Simulation summary

Formula & Symmetry & System & Theory & Remark & Result & measured \\
\hline
ThNi2Ir3 & P6/mmm & (11-20) surface, no spin & r2SCAN meta-GGA & - & surface energy γ 2.48 J/m2 & - \\
Y2ThNi2 & C2/m & (10-1) surface & r2SCAN meta-GGA & - & surface energy γ 1.02 J/m2 & - \\
Na$_{7}$AgSi$_{4}$O$_{12}$ & P1 & - & r2SCAN meta-GGA & - & hole self-trapping energy 1.19 eV; self-trapped hole level depth 2.49 eV & - \\
NbMnSi & Pnma & - & r2SCAN meta-GGA & - & magnetization M 0.71 Bohr magnetons per atom & - \\
Pb3MgS4 & R-3m & - & r²SCAN+rVV10 & - & hydrogenic donor ionization energy E$_{D}$ 1.0 meV; hydrogenic donor radius 97.9 Å; static dielectric constant for point-charge screening 76.1 & - \\
MgTi4S8 & F-43m & - & r2SCAN meta-GGA & - & formation enthalpy -1.56 eV atom⁻¹ & - \\
FeTiMo15S31 & P1 & - & r2SCAN meta-GGA & - & formation enthalpy -0.93 eV atom⁻¹ & - \\
CuIr7O17 & P-1 & - & r2SCAN meta-GGA & - & shear modulus G 90 GPa; elastic modulus (E) 238 GPa & - \\
CsIr$_{2}$B$_{2}$ & I4/mmm & - & r²SCAN+rVV10 & - & mass density 8.82 g/cc; energy relative to competing phases -70 meV/atom; energy of cohesion 5.97 eV atom⁻¹; DOS(E$_{F}$) 0.27 per eV per atom & - \\
Sr$_{16}$PdSn$_{7}$O$_{30}$(O$_{2}$) & Pm & (001) surface plane & r2SCAN meta-GGA & - & surface energy γ 0.77 J/m2 & - \\
ZnAlPS & R3m & - & r²SCANh & - & calculated electronic band gap 3.08 eV & - \\
half-Heusler ZrPtSn & - & - & HSE06 hybrid DFT & - & calculated electronic band gap 1.31 eV & - \\
(211)-oriented PtAlSi surface & F$\bar{4}$3m & - & r2SCAN meta-GGA & - & surface energy γ 1.59 J/m2 & - \\
SiC & P63 & - & HSEsol & - & magnetization M 0.00 Bohr magnetons per atom & - \\
(011)-oriented La$_{5}$Al$_{3}$Ti$_{3}$O$_{18}$ surface & P$\bar{1}$ & - & r2SCAN meta-GGA & - & ionization energy 6.32 eV & - \\
(110)-oriented NbIn$_{4}$ surface & Im$\bar{3}$m & - & RPBE & - & RPBE adsorption energy of H -0.23 eV; RPBE E$_{ad}$(OH) -0.90 eV; RPBE adsorption energy of H relative to that of OH 0.66 eV & - \\
SrBi$_{2}$O$_{4}$ & C2/m & - & r²SCAN+U & - & formation enthalpy -1.90 eV atom⁻¹ & - \\
Sc$_{16}$HgSr$_7$Se$_{32}$ & Cm & - & HSEsol & - & formation enthalpy -1.99 eV atom⁻¹ & - \\
W$_2$TaScC$_4$ & R$\bar{3}$m & - & r2SCAN meta-GGA & - & formation enthalpy -0.36 eV atom⁻¹ & - \\
LiAlSi$_{2}$N$_{4}$ & Pc & - & r²SCAN+rVV10 & - & mass density 3.14 g/cc; energy relative to competing phases 1 meV/atom; energy of cohesion 5.72 eV atom⁻¹ & - \\
(11$\bar{2}$0)-oriented Al$_{3}$BC$_{3}$ surface & R3c & - & r2SCAN meta-GGA & - & ionization energy 4.73 eV & - \\
HfRe & Pm$\bar{3}$m & - & RPA on RPBE's orbitals, for r²SCAN's lowest face & - & surface energy in the random phase approximation 2.95 J/m2 & - \\
La$_{5}$Ni$_{2}$PtGa$_{2}$Si$_{3}$BrF & P3m1 & - & r²SCAN+rVV10 & - & formation enthalpy -1.30 eV atom⁻¹ & - \\
VSb$_{2}$ & I4/mcm & - & DFT (PBEsol) & - & magnetization M 0.00 Bohr magnetons per atom & - \\
Cu31S16 & P1 & (011) surface, slab: large & RPBE & - & RPBE adsorption energy of H 0.13 eV & - \\
Ga$_{3}$AlN$_{4}$ & Pmn2$_{1}$ & - & HSE06 hybrid DFT & - & calculated smallest direct gap 3.82 eV; mass density 5.45 g/cc & Ga3AlN4 (alloy, P63mc): band gap = 3.95 eV (film, 106 nm, 300 K, spectroscopic ellipsometry) \\
CuPt-ordered GaAlAs2 & R3m & - & r²SCANh & - & calculated electronic band gap 1.86 eV & - \\
(210)-oriented orthorhombic Y$_{2}$TiO$_{5}$ surface & Pnma & against: GaAs & band alignment (HSE06, as a correction to r²SCAN) & - & barrier height for electron injection from GaAs (HSE06) 1.82 eV; HSE06 VBO for holes coming from GaAs 2.01 eV; HSE06 limiting barrier height for carriers from GaAs 1.82 eV & - \\
CrGe$_{2}$ & I4/mcm & - & r2SCAN meta-GGA & - & mass density 7.00 g/cc; energy relative to competing phases 115 meV/atom; energy of cohesion 3.64 eV atom⁻¹; DOS(E$_{F}$) 0.27 per eV per atom & - \\
(110)-oriented CdZnO$_{2}$ surface & Pmc2$_{1}$ & - & r2SCAN meta-GGA & - & ionization energy 5.59 eV & - \\
RbGa$_{4}$O(OH)$_{3}$F$_{8}$ & P1 & spin-unpolarized & r2SCAN meta-GGA & - & mean atomic volume 13.1 Å³ per atom & - \\
SrSnF$_{6}$ & P$\bar{3}$1c & - & r²SCAN, averaged at 300 K, over all directions & or more & mean hole effective mass m$_{h}$* 50.00 m₀ & - \\